{"compound": "Ag2TeBr6", "space_group": "R-3", "method": "r2SCAN", "remark": "doubtful: it includes the strain energy of another functional's geometry", "formation energy [eV per atom]": -0.56}
{"compound": "Mg2ZnTe3", "space_group": "Cc", "method": "PET-OMat-S (machine-learned potential)", "volume [Å³ per atom]": 32.9}
{"compound": "NiRu3Co4", "space_group": "C222", "method": "RPA@PBEsol", "remark": "doubtful: it includes the strain energy of another functional's geometry", "formation energy [eV per atom]": 0.14}
{"compound": "MgHg2Zn3Te6", "space_group": "P3m1", "system": "-1.2% uniaxial strain along [0001]", "method": "PBEsol", "energy relative to the unstrained cell [meV/atom]": 0.953, "uniaxial stress, positive in tension [GPa]": -0.820}
{"compound": "Mg4CuZn", "space_group": "I422", "method": "HISS", "density of states within about 0.4 eV of the Fermi level [states/eV per atom]": 0.293}
{"compound": "Sr2SI2", "space_group": "P-3m1", "method": "PET-OMAD-S+D3(BJ) (machine-learned potential)", "elastic constant C44 [GPa]": 10.80, "Poisson's ratio (Hill average)": 0.273}
{"compound": "YHfIr2Al", "space_group": "I-4m2", "system": "on the lattice of YTiIr2Al", "method": "HSE06", "density of states within about 0.2 eV of the Fermi level [states/eV per atom]": 0.529}
{"compound": "MgPt2In", "space_group": "Fm-3m", "method": "r2SCAN", "density of states within about 0.2 eV of the Fermi level [states/eV per atom]": 0.374, "mean Fermi velocity [10⁵ m/s]": 9.566}
{"compound": "YRh3Ga2", "space_group": "P6/mmm", "method": "PET-OMAD-S (machine-learned potential)", "bulk modulus [GPa]": 157}
{"compound": "PdPt", "space_group": "C2/m", "method": "r2SCAN+D3(BJ)", "density of states within about 0.2 eV of the Fermi level [states/eV per atom]": 1.794, "mean Fermi velocity [10⁵ m/s]": 3.041}
{"compound": "defect chalcopyrite cadmium aluminum selenide", "space_group": "I-4", "lab value": "volume = 25.20 Å³/atom (diffraction)", "method": "PET-OMat-S (machine-learned potential)", "volume [Å³ per atom]": 26.8}
{"compound": "Ca2PtP", "space_group": "Amm2", "method": "PET-OMat-S (machine-learned potential)", "volume [Å³ per atom]": 23.3}
{"compound": "Ag2In", "space_group": "Cmcm", "system": "+0.75% biaxial strain in the (001) plane", "method": "PBEsol", "remark": "doubtful: the k-mesh, or the interpolation on it, may be too coarse", "lowest optical phonon at the zone centre (negative if imaginary) [cm⁻¹]": 66.27}
{"compound": "TaNbGe", "space_group": "Fmmm", "system": "+1% uniaxial strain along [001]", "method": "r2SCAN", "volume [Å³ per atom]": 17.0}
{"compound": "In2AlP2As", "space_group": "P3m1", "method": "LDA (VWN)", "calculated band gap [eV]": 0.76}
{"compound": "KTiF2BrCl", "space_group": "I4/mmm", "method": "r2SCAN", "remark": "doubtful: the run may have ended in a false, metastable or unconverged electronic or spin state", "density of states within about 0.4 eV of the Fermi level [states/eV per atom]": 0.366, "highest zone-centre vibration of the computed cell [cm⁻¹]": 531.5}